- β-N₄Si₃, (0001) in-plane biaxial strain of +1.5%, no out-of-plane cell relaxation: HSE06@PBE computed electronic band gap 5.8 eV; vs lab value: unstrained N4Si3 (amorphous): band gap = 5.0 eV (approximate value)
- AuIrLa₂Si₂ (Imm2, orthorhombic), uniaxial strain ∥ [100]: -1.5%: optB88-vdW computed electronic band gap 0.0 eV
- HfV (P6̄m2, hexagonal), under an applied pressure of 10 GPa: AM05 DOS within ~0.2 eV of EF 1.437 states/eV per atom, Fermi velocity averaged over the Fermi surface 2.403 10⁵ m/s, DOS spin polarization near EF 27.04 %, maximum spin magnetic moment on a single atom 0.776 μB
- wurtzite AlN (P6₃mc, hexagonal), biaxially strained by -0.75% in the (0001) plane: SevenNet-l3i5 (machine-learned potential) V/N 11 Å^3/atom; vs lab value: unstrained AlN (P63mc): volume = 10.43 Å³/atom (diffraction)
- Lu (P6₃/mmc, hexagonal): MACE-MPA-0 (machine-learned potential) V/N 29 Å^3/atom; vs lab value: volume = 29.69 Å³/atom (diffraction)
- GaGe₂SbSe₅ (P3m1, trigonal): rev-vdW-DF2 theoretical density 5.732 g cm⁻³, nearest-neighbor distance averaged over all atoms 2.736 Å, lattice parameter a 3.936 Å, unit-cell edge length c 15.79 Å, average distance from the Se site to the atoms in its nearest-neighbour shell 2.800 Å
- L10 FeNi, uniaxial strain ∥ [001]: +1.5%: EAM (force field) E(ε) − E(0) 0.835 meV per atom, uniaxial stress σ (positive in tension) 1.803 GPa
- BaLi9Co2 (P6/mmm): LAK computed electronic band gap 0.0 eV
- CuAu-ordered InGaP2 (P-4m2): r²SCAN theoretical density 4.475 g cm⁻³, nearest-neighbor distance averaged over all atoms 2.425 Å, lattice parameter a 4.001 Å, unit-cell edge length c 5.713 Å, mean distance between the phosphorus site and the 4 closest atoms 2.460 Å
- AgNiCrF6 (C2/c): PBE+U V/N 15 Å^3/atom
- HgMgO₃Zn (Cm, monoclinic), under an applied pressure of 8 GPa: GGA-PBEsol lattice parameter a 11.02 Å, unit-cell parameter b 3.236 Å, unit-cell edge length c 4.712 Å, theoretical density 7.381 g cm⁻³, nearest-neighbor distance averaged over all atoms 1.971 Å, mean distance between the mercury site and the 4 closest atoms 2.233 Å
- SnZrO3 (Pm-3m), started as Pmmm: GGA-PBEsol V/N 14 Å^3/atom
- ordered ZnS₀.₅Te₀.₅ (P3m1, trigonal): GGA-PBEsol elastic stiffness coefficient c33 122.5 GPa, elastic stiffness coefficient c44 21.65 GPa, νH 0.305, speed of sound (longitudinal, polycrystalline) 4.321 km s⁻¹, polycrystalline shear wave velocity 2.287 km s⁻¹, ΘD (elastic) 265.9 K
- ordered Zr₀.₂₅Ti₀.₇₅O₂ (C222, orthorhombic), biaxially strained by +3% in the (010) plane: rigid-ion Morse (force field) E(ε) − E(0) 20.85 meV per atom, average in-plane normal stress (+ tensile, − compressive) 8.928 GPa
- CaHf₂O₆Pb (Pmm2, orthorhombic): GGA-PBEsol theoretical density 8.409 g cm⁻³, nearest-neighbor distance averaged over all atoms 2.081 Å, lattice parameter a 4.068 Å, unit-cell parameter b 5.753 Å, unit-cell edge length c 5.910 Å, mean distance between the lead site and the 12 closest atoms 2.936 Å
- CoCu₂Mo (Amm2, orthorhombic), [100] axis strained by +3%, remaining dimensions unchanged: GGA-PBE DOS within ~0.2 eV of EF 0.852 states/eV per atom, DOS spin polarization near EF -23.60 %, maximum spin magnetic moment on a single atom 0.630 μB, E(ε) − E(0) 10.08 meV per atom, uniaxial stress σ (positive in tension) 8.534 GPa